compound & space group & experimental value & theory & atomic volume [Å^3/atom] \\
\hline
hexagonal Ca₂Pd₆As₃ & P6̄2m, no. 189 & - & DFT-PBEsol & 18.0 \\
Sr & Im-3m & Sr (Fm-3m): volume = 56.32 Å³/atom (diffraction) & PET-OMAD-S (machine-learned potential) & 51.1 \\
Ge2N2O & Cmc21 & volume = 13.68 Å³/atom (diffraction) & DFT-r2SCAN & 13.9 \\
HfMoGe & Pnma & - & DFT-PBEsol & 16.7 \\